Calculated properties

At the PET-MAD-S 1.6 (machine-learned potential) level, rock-salt NNb shows an atomic volume of 10.8 Å^3/atom. As measured, it has a volume of 10.50 Å³/atom (diffraction).
According to PBEsol, BiSb3Se2Te4 (space group Imm2) (external pressure of 1.5 GPa) has an atomic volume of 28.5 Å^3/atom.
According to PBE, Cd5MgS3Te3 (space group Pm) ((001) in-plane biaxial strain of +1.2%) has a distance from magnesium to the furthest atom in its first coordination sphere of 2.887 Å and a strain perpendicular to the (001) plane of -0.924 %.
At the PBEsol level, Gd2O8SiW (space group I-4) shows a heat of formation of -3.04 eV atom⁻¹.